Simulation summary

r2SCAN run on Zr3Mo7S18 (space group Cm, no. 8) finished: volume = 19.1 Å³/atom
r2SCAN run on UAu2Sn (space group I4/mmm) finished: volume = 22.2 Å³/atom; vs experimental value: UAu2Sn (Fm-3m): volume 21.10 Å³/atom (diffraction)
vdW-DF-cx run on TlSeO2F (space group P21/m, no. 11) finished: volume = 19.6 Å³/atom
r2SCAN run on La2NS (space group R-3m, no. 166) finished: volume = 21.9 Å³/atom
r²SCAN+rVV10 run on KSrPSe4 (space group P21/m) finished: volume = 29.1 Å³/atom
r2SCAN run on W3B (space group Cmcm, no. 63), spin-restricted finished: volume = 13.2 Å³/atom
PBE run on BaSb2 (space group Cmcm, no. 63) finished: volume = 35.5 Å³/atom; vs experimental value: BaSb2 (P21/m): volume 35.13 Å³/atom (diffraction)
r2SCAN run on potassium sodium hexafluorosilicate (space group F-43m, no. 216) finished: volume = 13.8 Å³/atom; vs experimental value: KNaSiF6 (Pnma): volume 13.94 Å³/atom (diffraction)
r2SCAN run on cubic cesium strontium chloride (space group Pm-3m, no. 221) finished: volume = 36.5 Å³/atom
PBE run on L21 ScAg2In finished: volume = 19.7 Å³/atom; vs experimental value: volume 18.97 Å³/atom (diffraction)
r2SCAN run on K7GdO5 (space group P1, no. 1) finished: volume = 21.5 Å³/atom
r2SCAN run on Pb3BrF5 (space group Pm, no. 6) finished: volume = 18.9 Å³/atom
r2SCAN run on ReMn2Rh3 (space group P4/mmm, no. 123) finished: volume = 13.9 Å³/atom
r²SCAN+rVV10 run on CsAu2Zn2 (space group I4/mmm, no. 139) finished: volume = 23.9 Å³/atom
PBE run on ScZrTe4 (space group P2/m, no. 10) finished: volume = 31.4 Å³/atom
r2SCAN run on ScRh2Ge (space group I4/mmm, no. 139) finished: volume = 14.9 Å³/atom
r2SCAN run on CaScO(BO3) (space group Pnma) finished: volume = 11.5 Å³/atom; vs experimental value: volume 11.65 Å³/atom (296 K, diffraction)
r2SCAN run on Rb2Li2SiO4 (space group P-1) finished: volume = 15.0 Å³/atom
r2SCAN run on hexagonal Li2O2 (space group P63/mmc) finished: volume = 8.0 Å³/atom; vs experimental value: volume 8.37 Å³/atom (diffraction)
r2SCAN run on ε-thulium(III) sulfide finished: volume = 24.1 Å³/atom; vs experimental value: volume 24.11 Å³/atom (diffraction)
r2SCAN run on K7AgSc8Cl16F16 (space group Fmm2, no. 42) finished: volume = 22.1 Å³/atom
r2SCAN run on La2Ru2Al (space group C2/c, no. 15) finished: volume = 22.3 Å³/atom
PBE run on KZr2Se4 (space group P2/m) finished: volume = 29.2 Å³/atom
PBE run on BaTc4Si2 (space group Cmmm, no. 65) finished: volume = 19.2 Å³/atom